DFT results

Within DFT (PBEsol), a (11-20)-oriented AgCo3Cu3 surface in R3m (6.4 Å slab) is found to have an electron work function of 4.45 eV.

Within DFT (PBEsol), neutral Ca on the Mg site in CaLa2Mg in P4mm (pure-element reservoirs, 32-atom supercell) is found to have a formation enthalpy of 0.41 eV.

wolframite-type InVO4 in P2/c was studied in DFT (r2SCAN), where its theoretical E_g^dir equals 1.988 eV.

a (0001)-oriented AsFr3 surface in P6_3/mmc (11.3 Å slab) was studied in DFT (r2SCAN) (remark: doubtful), where its electron work function equals 1.62 eV.

Within DFT (PBEsol), the (010) surface of HfZr3N2 in Amm2 (15.2 Å film) is found to have a theoretical E_gap of 0.00 eV.

Within DFT (r2SCAN), a (010)-oriented CMn2ScSi2Y surface in Cm (7.4 Å slab) is found to have an electron work function of 3.88 eV.

Within HISS, a (001)-oriented film of RhSb (about 10 Å thick, with germanium in place of the outermost antimony) (remark: doubtful) is found to have an electronic density of states near the Fermi level (within about 0.2 eV) of 0.329 states/eV per atom.

A neutral N vacancy defect (site 2 of 3) in CN6Zr7 in C2/m (42-atom simulation cell) was studied in hybrid DFT (HSE06), where its electronic density of states near the Fermi level (within about 0.4 eV) equals 0.272 states/eV per atom.

a (110)-oriented Hf2NiTi surface in P4/mmm (11.0 Å slab) was studied in DFT-LDA, where its electron work function equals 4.05 eV.

Neutral Pd on the S site (next to 1 Ag and 3 V) in AgPdS4V2 in P-3m1 (pure-element reservoirs, 32-atom supercell) was studied in DFT (PBEsol), where its formation enthalpy equals 3.34 eV.

Within rMS-RPBEl, the (101) surface of Ti4PtZn in P4/mmm (8.9 Å film) is found to have an electron work function of 2.99 eV.

Within DFT (r2SCAN), the (001) surface of Zr3Zn2O in P4132 (3.6 Å film) is found to have an electronic density of states near the Fermi level (within about 0.2 eV) of 0.868 states/eV per atom.

Within MS0, Ag6CaLa2 in P6/mmm is found to have an electronic density of states near the Fermi level (within about 0.4 eV) of 0.629 states/eV per atom.

A neutral H interstitial in Au8Cu3 in C2/m (33-atom cell, Cu-rich) was studied in DFT (r2SCAN), where its formation enthalpy equals 0.70 eV.

Within DFT (r2SCAN), a (110)-oriented ordered PbSe0.75Te0.25 surface in P4/mmm (9.3 Å slab) is found to have an E_vac − E_VBM of 4.55 eV.

Within hybrid DFT (HSE06), Sr2BaBN3 in P4/mmm is found to have a median optical transition energy of 6.604 eV.

AgBa2Sr in R3m was studied in r2SCAN+D3(BJ)-ATM, where its electronic density of states near the Fermi level (within about 0.2 eV) equals 1.202 states/eV per atom and its average electron speed at the Fermi level equals 2.228 10⁵ m/s.

A Sb-on-Pt substitution in CsF6HPt in C2 (on 1 of 4 sublattice sites) was studied in DFT (PBEsol), where its substitution energy E_sub equals -3.42 eV.

Within r2SCAN+SOC, neutral Sn on the Ge site (4-fold site) in Ge3La2SnZn4 in P-4m2 (30-atom simulation cell) is found to have an electronic density of states near the Fermi level (within about 0.4 eV) of 0.376 states/eV per atom.

Within DFT (r2SCAN), MoN4Ta3 in P2/m is found to have a frequency of the lowest Γ-point optical mode (negative values denote imaginary frequencies) of 69.98 cm^-1.

Rh3GeBi2 in Cmc21 was studied in PET-OMAD-S (machine-learned potential), where its atomic volume equals 18.6 Å3/atom.

Within DFT (PBEsol), CoO3Ti in R-3 is found to have a cell parameter a of 4.989 Å, a cell parameter along the c axis of 13.80 Å, a theoretical density of 5.185 g cm⁻³, a mean nearest-neighbour distance of 1.904 Å and a shortest interatomic distance d_min of 1.876 Å. In experiments on it, a = 5.06, c = 13.892 Å (single crystal, 100 K, single-crystal X-ray diffraction) and the density is 5 g/cm³.

Within rVV10, MnNi2S6 in C2/m is found to have a frequency of the lowest Γ-point optical mode (negative values denote imaginary frequencies) of 89.71 cm^-1.

a (10-10)-oriented Al3Ge2La3Rh surface in P-62m (6.2 Å slab) was studied in PET-OMat-S (machine-learned potential), where its surface formation energy equals 0.88 J/m².